beta-HgS
functional: DFT (r2SCAN)
volume: 26.0 Å³/atom
lab value: volume 25.05 Å³/atom (diffraction)

intermetallic Pt₂Ga₂Al in P3̄m1, No. 164
functional: DFT (PBEsol)
volume: 16.1 Å³/atom

InSbSnS in R3m, No. 160
functional: DFT (PBEsol)
volume: 29.8 Å³/atom

AlB2N3 in P3m1
functional: PBEsol+D3
volume: 7.4 Å³/atom

monoclinic Mo₂HfO₈ in C2/c, No. 15, +3% [100] uniaxial strain
functional: DFT (PBEsol)
volume: 12.8 Å³/atom

alpha-PbO2-type TiO₂, +2.4% [010] uniaxial strain
functional: DFT (r2SCAN)
volume: 10.3 Å³/atom
lab value: unstrained TiO2 (P42/mnm): volume 10.40 Å³/atom (diffraction)

indium tin antimonide InSnSb₂ in Cmmm, No. 65
functional: hybrid DFT (HSE06)
volume: 28.5 Å³/atom

GeSi7 in Cm, -0.8% biaxial strain in the (001) plane
functional: Tersoff (force field)
volume: 20.1 Å³/atom